Calculations on Rb2As3 [Fmmm] with r2SCAN+rVV10 yield a band gap pressure coefficient of 17.0 meV/GPa, a calculated volume deformation potential of the band gap aV of -0.27 eV, a calculated logarithmic volume derivative of the minimum direct bandgap of -0.34 eV and a bulk modulus of 15.8 GPa. With r2SCAN+rVV10, we obtain for Tl2TcI4Br2 [C2/m] a band gap pressure coefficient of -54.1 meV/GPa, a calculated volume deformation potential of the band gap aV of 1.10 eV, a calculated logarithmic volume derivative of the minimum direct bandgap of 1.08 eV, a slope of ln(magnetic moment) vs. ln(volume) of 0.24 and a bulk modulus of 20.4 GPa. With DFT-r2SCAN, we obtain for CaCrO4 (calcium chromate) [Cmcm] a band gap pressure coefficient of -25.9 meV/GPa, a calculated volume deformation potential of the band gap aV of 1.61 eV, a calculated logarithmic volume derivative of the minimum direct bandgap of 1.61 eV and a bulk modulus of 62.3 GPa. In experiments on CaCrO4 (I41/amd), the bulk modulus is 103.7 GPa (powder, energy-dispersive X-ray diffraction in a diamond anvil cell). Calculations on C4H13Cl2N5O2 [C2/c] with r2SCAN+rVV10 yield a band gap pressure coefficient of -53.9 meV/GPa, a calculated volume deformation potential of the band gap aV of 0.76 eV, a calculated logarithmic volume derivative of the minimum direct bandgap of 0.52 eV and a bulk modulus of 14.2 GPa. Calculations on Ba(N3)2 (barium azide) [P2_1/m] with DFT-r2SCAN yield a band gap pressure coefficient of 11.1 meV/GPa, a calculated volume deformation potential of the band gap aV of -0.43 eV, a calculated logarithmic volume derivative of the minimum direct bandgap of -0.43 eV and a bulk modulus of 38.7 GPa. Experiment gives Ba(N3)2 (P21/m) a bulk modulus of 42 GPa. Calculations on BaCuSeF [P4/nmm] with DFT-r2SCAN yield a band gap pressure coefficient of -8.3 meV/GPa, a calculated volume deformation potential of the band gap aV of 0.50 eV, a calculated logarithmic volume derivative of the minimum direct bandgap of 0.50 eV and a bulk modulus of 59.9 GPa. Calculations on NaAgF6 [R-3] with DFT-r2SCAN yield a band gap pressure coefficient of -44.3 meV/GPa, a calculated volume deformation potential of the band gap aV of 0.78 eV, a calculated logarithmic volume derivative of the minimum direct bandgap of 0.93 eV and a bulk modulus of 17.6 GPa. Calculations on C6H6As2Cl4N2 [P-1] with r2SCAN+rVV10 yield a band gap pressure coefficient of -17.5 meV/GPa, a calculated volume deformation potential of the band gap aV of 0.18 eV, a calculated logarithmic volume derivative of the minimum direct bandgap of 0.61 eV and a bulk modulus of 10.4 GPa. Calculations on SnBr4·5H2O [C2/c] with r2SCAN+rVV10 yield a band gap pressure coefficient of 35.4 meV/GPa, a calculated volume deformation potential of the band gap aV of -0.63 eV, a calculated logarithmic volume derivative of the minimum direct bandgap of -0.63 eV and a bulk modulus of 17.7 GPa. With DFT-r2SCAN, we obtain for Ba2NdSbO6 [Fm-3m] (remark: 4f levels left out) a band gap pressure coefficient of 81.4 meV/GPa, a calculated volume deformation potential of the band gap aV of -11.2 eV, a calculated logarithmic volume derivative of the minimum direct bandgap of -11.2 eV and a bulk modulus of 137 GPa. With r2SCAN+rVV10, we obtain for C8H12Ag2N4O6S [C2/c] a band gap pressure coefficient of -99.7 meV/GPa, a calculated volume deformation potential of the band gap aV of 2.51 eV, a calculated logarithmic volume derivative of the minimum direct bandgap of 2.51 eV and a bulk modulus of 25.1 GPa. With r2SCAN+rVV10, we obtain for GaZrBr7 [Pc] a band gap pressure coefficient of -113 meV/GPa, a calculated volume deformation potential of the band gap aV of 1.03 eV, a calculated logarithmic volume derivative of the minimum direct bandgap of 1.03 eV and a bulk modulus of 9.1 GPa. With DFT-r2SCAN, we obtain for ZrTiO4 [C2/m] a band gap pressure coefficient of 18.3 meV/GPa, a calculated volume deformation potential of the band gap aV of -3.28 eV, a calculated logarithmic volume derivative of the minimum direct bandgap of -2.93 eV and a bulk modulus of 179 GPa. As measured, ZrTiO4 (columbite-type (alpha-PbO2), disordered cations, Pbcn) has a bulk modulus of 144 GPa (ceramic, 300 K, high-pressure x-ray diffraction). With DFT-r2SCAN, we obtain for Ba2AuScO4 [P4/mmm] a band gap pressure coefficient of -9.0 meV/GPa, a calculated volume deformation potential of the band gap aV of 0.87 eV, a calculated logarithmic volume derivative of the minimum direct bandgap of -0.13 eV and a bulk modulus of 96.7 GPa. Calculations on AgBiSeS [P6_3mc] with r2SCAN+rVV10 yield a band gap pressure coefficient of 6.7 meV/GPa, a calculated volume deformation potential of the band gap aV of -0.42 eV, a calculated logarithmic volume derivative of the minimum direct bandgap of -1.07 eV and a bulk modulus of 62.6 GPa. With r2SCAN+rVV10, we obtain for C12H12CdCl2N2 [C2/c] a band gap pressure coefficient of -122 meV/GPa, a calculated volume deformation potential of the band gap aV of 1.80 eV, a calculated logarithmic volume derivative of the minimum direct bandgap of 2.04 eV and a bulk modulus of 14.8 GPa. With DFT-r2SCAN, we obtain for Na2LiRhH6 [P-3m1] a band gap pressure coefficient of -73.3 meV/GPa, a calculated volume deformation potential of the band gap aV of 1.56 eV, a calculated logarithmic volume derivative of the minimum direct bandgap of -0.01 eV and a bulk modulus of 21.3 GPa. Calculations on Cs2Ba(O2)2 [I-42d] with DFT-r2SCAN yield a band gap pressure coefficient of 101 meV/GPa, a calculated volume deformation potential of the band gap aV of -3.03 eV, a calculated logarithmic volume derivative of the minimum direct bandgap of -3.18 eV and a bulk modulus of 29.9 GPa. Calculations on RbSb2 [C2/m] with r2SCAN+rVV10 yield a band gap pressure coefficient of 39.3 meV/GPa, a calculated volume deformation potential of the band gap aV of -0.71 eV, a calculated logarithmic volume derivative of the minimum direct bandgap of -0.11 eV and a bulk modulus of 18.1 GPa. With r2SCAN+rVV10, we obtain for FePS3 (iron phosphorus trisulfide) [C2/m] a band gap pressure coefficient of -18.2 meV/GPa, a calculated volume deformation potential of the band gap aV of 0.53 eV, a calculated logarithmic volume derivative of the minimum direct bandgap of 0.47 eV, a slope of ln(magnetic moment) vs. ln(volume) of 0.05 and a bulk modulus of 29.2 GPa. As measured, it has a bulk modulus of 61.1 GPa (low-pressure layered honeycomb phase, monoclinic, synchrotron powder XRD). With r2SCAN+U, we obtain for La2CoFeO6 [Fm-3m] a band gap pressure coefficient of 10.9 meV/GPa, a calculated volume deformation potential of the band gap aV of -2.24 eV, a calculated logarithmic volume derivative of the minimum direct bandgap of -2.26 eV, a slope of ln(magnetic moment) vs. ln(volume) of 0.08 and a bulk modulus of 205 GPa. Calculations on Sr4PdO6 [R-3c] with DFT-r2SCAN yield a band gap pressure coefficient of 3.8 meV/GPa, a calculated volume deformation potential of the band gap aV of -0.39 eV, a calculated logarithmic volume derivative of the minimum direct bandgap of -0.39 eV and a bulk modulus of 103 GPa. Calculations on Cu2Fe2Ge4O13 [P21/m] with r2SCAN+U yield a band gap pressure coefficient of 1.5 meV/GPa, a calculated volume deformation potential of the band gap aV of -0.13 eV, a calculated logarithmic volume derivative of the minimum direct bandgap of -0.13 eV, a slope of ln(magnetic moment) vs. ln(volume) of 0.02 and a bulk modulus of 87.1 GPa. With DFT-r2SCAN, we obtain for alpha-zinc metaphosphate [C2/c] a band gap pressure coefficient of 53.1 meV/GPa, a calculated volume deformation potential of the band gap aV of -4.46 eV, a calculated logarithmic volume derivative of the minimum direct bandgap of -3.91 eV and a bulk modulus of 84.0 GPa.